{"compound": "trigonal Ba₄Mg₂₁Te₅", "space_group": "P321", "system": "pH: 7", "method": "a Pourbaix diagram (r2SCAN+rVV10, with tabulated energies of ions and oxides)", "driving force to decompose in water at pH 7 and 0 V [eV per atom]": 3.11, "share of its atoms other than O and H that dissolve or leave as gas at pH 7 and 0 V [%]": 83, "volume of the solids with oxygen that it turns into at pH 7 and 0 V, over its own": 0.0}